crystal, space group, measured, method, volume [Å^3/atom]
LiHF2 (lithium hydrogen fluoride), "R-3m, #166", -, PBEsol, 8
HfGe2Si3N8, "Pm, #6", -, PET-OMat-S (machine-learned potential), 12
ordered Si0.75Ge0.25O2, "C2, #5", -, PBEsol, 15
SnSi7, P-43m, -, MACE-MPA-0 (machine-learned potential), 22
BN, P-6m2, BN (F-43m): volume = 5.91 Å³/atom (diffraction), rev-vdW-DF2, 9
In3Al3P3SbAs2, "Pm, #6", -, GFN1-xTB (tight binding), 24
HfZr2VSe8, "C2/m, #12", -, PBE+D3(BJ), 23
Nb6AlIr, "Pm-3, #200", -, PBEsol, 17